1. Y3InO6 (space group R-3), silicon incorporated on the indium sublattice (Si_In) (site 2 of 2), 1 of 4 replaced: hybrid DFT (HSE06) calculated largest Eg near the Fermi energy 4.449 eV, calculated energy gap between occupied and unoccupied states 0.000 eV [experiment: Y1.5In0.5O3 (alloy, Ia-3): band gap 4.7 eV (film, UV-vis transmission)]
2. G-phase Ti6Ni7Al16: OFR2 (remark: doubtful: it includes the strain energy of another functional's geometry) formation enthalpy -0.58 eV per atom